First-principles data

Within r²SCAN, Ti<sub>2</sub>AgAl<sub>3</sub> in Cmmm (-1.5% biaxial strain in the (010) plane) (remark: without LO-TO splitting) is found to have a maximum zone-center phonon frequency (no LO-TO splitting) of 362 cm⁻¹.
Within r²SCAN, MgGa<sub>2</sub>Se<sub>3</sub>Te in P1 (+1.5% uniaxial strain along [010]) (remark: without LO-TO splitting) is found to have a maximum zone-center phonon frequency (no LO-TO splitting) of 273 cm⁻¹.
Mg<sub>4</sub>Sc<sub>4</sub>ZnNi in Cmmm was studied in HSE06 (remark: without LO-TO splitting), where its maximum zone-center phonon frequency (no LO-TO splitting) equals 267 cm⁻¹.
MgGa2PbN4 in I-42m was studied in r²SCAN (remark: without LO-TO splitting), where its maximum zone-center phonon frequency (no LO-TO splitting) equals 612 cm⁻¹.
Experimentally, TaS2 (2H, P63/mmc) has a highest zone-centre phonon of 400 cm⁻¹ (Raman spectroscopy). Within rev-vdW-DF2, 3R-TaS<sub>2</sub> (remark: without LO-TO splitting) is found to have a maximum zone-center phonon frequency (no LO-TO splitting) of 401 cm⁻¹.
Mg2CuAl in Amm2 was studied in HSE06 (remark: without LO-TO splitting), where its maximum zone-center phonon frequency (no LO-TO splitting) equals 326 cm⁻¹.
Within vdW-DF, Pd<sub>2</sub>Tl<sub>3</sub> in P-3m1 (remark: without LO-TO splitting) is found to have a maximum zone-center phonon frequency (no LO-TO splitting) of 118 cm⁻¹.
Ti<sub>2</sub>N in P-3m1 (on the lattice of Hf2N) was studied in PET-OMat-S (machine-learned potential) (remark: without LO-TO splitting), where its maximum zone-center phonon frequency (no LO-TO splitting) equals 462 cm⁻¹.
BaZrAs<sub>2</sub>O<sub>8</sub> in P-3m1 was studied in PBEsol0 (remark: without LO-TO splitting), where its maximum zone-center phonon frequency (no LO-TO splitting) equals 1031 cm⁻¹.
Within HSE06, AgGeBi in P3m1 (remark: doubtful: the cell's symmetry or starting geometry may have kept it from a lower structure; without LO-TO splitting) is found to have a maximum zone-center phonon frequency (no LO-TO splitting) of 173 cm⁻¹.
In the lab, HgTe (zinc blende, F-43m) shows a highest zone-centre phonon of 116 cm⁻¹ (film, 1.5 K, resonant Raman scattering). HgTe in F-43m (+1% uniaxial strain along [111]) was studied in r²SCAN (remark: without LO-TO splitting), where its maximum zone-center phonon frequency (no LO-TO splitting) equals 100 cm⁻¹.
K<sub>4</sub>HClBr<sub>2</sub> in P2/m (+2.25% biaxial strain in the (001) plane, other dimensions held) was studied in PBEsol (remark: without LO-TO splitting), where its maximum zone-center phonon frequency (no LO-TO splitting) equals 441 cm⁻¹.
V2CrFe in Fm-3m was studied in PBEsol (remark: without LO-TO splitting), where its maximum zone-center phonon frequency (no LO-TO splitting) equals 303 cm⁻¹.
GePb<sub>2</sub>Te<sub>3</sub> in P-3m1 (at 2 GPa) was studied in r²SCAN (remark: without LO-TO splitting), where its maximum zone-center phonon frequency (no LO-TO splitting) equals 146 cm⁻¹.
TiFeCoSi in F-43m was studied in r²SCAN (remark: without LO-TO splitting), where its maximum zone-center phonon frequency (no LO-TO splitting) equals 338 cm⁻¹.
Zn2Ga3AlO8 in R-3m was studied in PBEsol (remark: without LO-TO splitting), where its maximum zone-center phonon frequency (no LO-TO splitting) equals 697 cm⁻¹.
TaNiIr<sub>2</sub> in I-4m2 was studied in PBEsol (remark: without LO-TO splitting), where its maximum zone-center phonon frequency (no LO-TO splitting) equals 197 cm⁻¹.
Within PBEsol, MgCu<sub>2</sub>SiS<sub>4</sub> in I-42m (remark: without LO-TO splitting) is found to have a maximum zone-center phonon frequency (no LO-TO splitting) of 499 cm⁻¹.
ordered GaAs<sub>0.2</sub>Sb<sub>0.8</sub> in Cm (on the lattice of In5AsSb4) was studied in PBEsol (remark: without LO-TO splitting), where its maximum zone-center phonon frequency (no LO-TO splitting) equals 181 cm⁻¹.
B3PAsSb in P3m1 was studied in PBEsol (remark: without LO-TO splitting), where its maximum zone-center phonon frequency (no LO-TO splitting) equals 774 cm⁻¹.
NaIH<sub>6</sub> in R-3m was studied in PBEsol (remark: without LO-TO splitting), where its maximum zone-center phonon frequency (no LO-TO splitting) equals 1584 cm⁻¹.
AlScN2 in C2/m (+1.5% biaxial strain in the (100) plane) was studied in PBEsol (remark: without LO-TO splitting), where its maximum zone-center phonon frequency (no LO-TO splitting) equals 738 cm⁻¹.
YTaAs in I4/mmm (+2.25% biaxial strain in the (001) plane) was studied in HSE06 (remark: without LO-TO splitting), where its maximum zone-center phonon frequency (no LO-TO splitting) equals 209 cm⁻¹.
ordered Sn<sub>0.5</sub>Si<sub>2.5</sub>As<sub>4</sub> in Pm was studied in PET-MAD-S 1.6 (machine-learned potential) (remark: without LO-TO splitting), where its maximum zone-center phonon frequency (no LO-TO splitting) equals 436 cm⁻¹.